Task: estimate the PBEsol result for shcherbinaite (V$_{2}$O$_{5}$) (remark: without LO-TO splitting).
Answer: highest phonon wavenumber at q = 0 (without LO–TO splitting) 1032 cm⁻¹
In the lab, it shows a highest zone-centre phonon of 992 cm⁻¹ (Raman spectroscopy).

Task: estimate the PET-OMAD-S+D3(BJ) (machine-learned potential) result for Na$_{3}$InI$_{2}$Cl$_{4}$ (space group P$\bar{1}$, No. 2) (+2% biaxial strain parallel to (001)) (remark: without LO-TO splitting).
Answer: highest phonon wavenumber at q = 0 (without LO–TO splitting) 236 cm⁻¹

Q: What does HSE06 give for CaF2-type NiSi$_{2}$ (+1% biaxial strain parallel to (001)) (remark: without LO-TO splitting)?
A: The highest phonon wavenumber at q = 0 (without LO–TO splitting) is 352 cm⁻¹.

Q: What does PBEsol give for InAlPAs (space group P3m1, No. 156) (+3% [1$\bar{1}$00]/[0001] shear strain) (remark: without LO-TO splitting)?
A: The highest phonon wavenumber at q = 0 (without LO–TO splitting) is 422 cm⁻¹.

Task: estimate the PBEsol result for Cu2HgSiS4 (space group Pc) (remark: without LO-TO splitting).
Answer: highest phonon wavenumber at q = 0 (without LO–TO splitting) 504 cm⁻¹

Task: estimate the PBEsol result for sphalerite ZnSe (under an applied pressure of 0.5 GPa) (remark: without LO-TO splitting).
Answer: highest phonon wavenumber at q = 0 (without LO–TO splitting) 211 cm⁻¹
As measured, ZnSe (zinc blende, F-43m) at ambient pressure has a highest zone-centre phonon of 205 cm⁻¹ (powder, 300 K, Raman scattering).

Q: What does PET-MAD-S 1.6+D3(BJ) (machine-learned potential) give for ordered Sn$_{0.3}$Ge$_{0.1}$Si$_{0.6}$ (space group R3m, No. 160) (+3.38% [0001]/[11$\bar{2}$0] shear strain) (remark: without LO-TO splitting)?
A: The highest phonon wavenumber at q = 0 (without LO–TO splitting) is 468 cm⁻¹.

Task: estimate the r2SCAN result for chalcopyrite ZnGeAs2 (space group I-42d) (-3% uniaxial strain along [100], other dimensions held) (remark: without LO-TO splitting).
Answer: highest phonon wavenumber at q = 0 (without LO–TO splitting) 281 cm⁻¹
As measured, unstrained ZnGeAs2 (I-42d) has a highest zone-centre phonon of 276 cm⁻¹ (room-temperature micro-Raman).

Q: What does r2SCAN give for BAs (space group R$\bar{3}$m, No. 166) (remark: without LO-TO splitting)?
A: The highest phonon wavenumber at q = 0 (without LO–TO splitting) is 858 cm⁻¹.
As measured, BAs (zinc blende, F-43m) has a highest zone-centre phonon of 698 cm⁻¹ (single crystal, 294 K, Raman spectroscopy).

Q: What does PET-OMat-S (machine-learned potential) give for hexagonal diamond Si (space group P6$_{3}$/mmc, No. 194) (+0.75% biaxial strain parallel to (0001)) (remark: without LO-TO splitting)?
A: The highest phonon wavenumber at q = 0 (without LO–TO splitting) is 499 cm⁻¹.
In experiments on unstrained Si (4-layer polytype, P63/mmc), the highest zone-centre phonon is 516 cm⁻¹ (powder, Raman at room temperature).

Task: estimate the SevenNet-0 (machine-learned potential) result for tetragonal rutile VO$_{2}$ (remark: doubtful: it relaxed to a cell whose proportions differ from the given one's by over 8%; without LO-TO splitting).
Answer: highest phonon wavenumber at q = 0 (without LO–TO splitting) 670 cm⁻¹
Experiment gives VO2 (low-temperature phase, P21/c) a highest zone-centre phonon of 710 cm⁻¹ (infrared-active, E perpendicular to a_m, infrared spectroscopy).

Task: estimate the MACE-MPA-0 (machine-learned potential) result for MgBeZn$_{2}$Te$_{4}$ (magnesium beryllium zinc telluride) (space group R3m, No. 160) ((10$\bar{1}$0)-plane biaxial strain: -2.4%, cell clamped out of plane) (remark: without LO-TO splitting).
Answer: highest phonon wavenumber at q = 0 (without LO–TO splitting) 496 cm⁻¹

Task: estimate the PBEsol result for MgAg2SiS4 (space group I-42m) (remark: without LO-TO splitting).
Answer: highest phonon wavenumber at q = 0 (without LO–TO splitting) 496 cm⁻¹

Task: estimate the PBEsol result for intermetallic VRuPt$_{2}$ (space group P4/mmm, No. 123) (remark: without LO-TO splitting).
Answer: highest phonon wavenumber at q = 0 (without LO–TO splitting) 229 cm⁻¹

Task: estimate the r2SCAN result for AgF2 (space group P21/c) (+1% biaxial strain in the (001) plane, other dimensions held) (remark: without LO-TO splitting).
Answer: highest phonon wavenumber at q = 0 (without LO–TO splitting) 469 cm⁻¹

Q: What does HSE06 give for LaTa2Ir2 (space group I4/mmm) (remark: without LO-TO splitting)?
A: The highest phonon wavenumber at q = 0 (without LO–TO splitting) is 206 cm⁻¹.

Task: estimate the HSE06 result for Mg2Zn2S3Te (space group R3m) (remark: without LO-TO splitting).
Answer: highest phonon wavenumber at q = 0 (without LO–TO splitting) 395 cm⁻¹

Task: estimate the SevenNet-0 (machine-learned potential) result for ordered Hf$_{1.5}$Zr$_{0.5}$N (space group Amm2, No. 38) (remark: without LO-TO splitting).
Answer: highest phonon wavenumber at q = 0 (without LO–TO splitting) 475 cm⁻¹

Q: What does rVV10 give for SbSeCl (space group C2/m) (+3% biaxial strain in the (100) plane, other dimensions held) (remark: without LO-TO splitting)?
A: The highest phonon wavenumber at q = 0 (without LO–TO splitting) is 207 cm⁻¹.

Task: estimate the PET-MAD-S 1.6 (machine-learned potential) result for FeSi (space group Pm-3m) (+2% biaxial strain in the (001) plane) (remark: without LO-TO splitting).
Answer: highest phonon wavenumber at q = 0 (without LO–TO splitting) 324 cm⁻¹
In the lab, unstrained FeSi (cubic B20, P213) shows a highest zone-centre phonon of 436 cm⁻¹ (Raman scattering).

Q: What does PET-MAD-S 1.6 (machine-learned potential) give for Hg2Zn3Se2Te3 (space group R3m) (remark: without LO-TO splitting)?
A: The highest phonon wavenumber at q = 0 (without LO–TO splitting) is 224 cm⁻¹.

Q: What does EAM (force field) give for intermetallic NiAg$_{5}$ (space group Cmmm, No. 65) (remark: without LO-TO splitting)?
A: The highest phonon wavenumber at q = 0 (without LO–TO splitting) is 187 cm⁻¹.

Q: What does MACE-MPA-0 (machine-learned potential) give for full-Heusler MnCo$_{2}$Ge (remark: without LO-TO splitting)?
A: The highest phonon wavenumber at q = 0 (without LO–TO splitting) is 233 cm⁻¹.

Task: estimate the PBEsol result for intermetallic La$_{2}$AgGa$_{3}$ (space group P3m1, No. 156) (remark: without LO-TO splitting).
Answer: highest phonon wavenumber at q = 0 (without LO–TO splitting) 187 cm⁻¹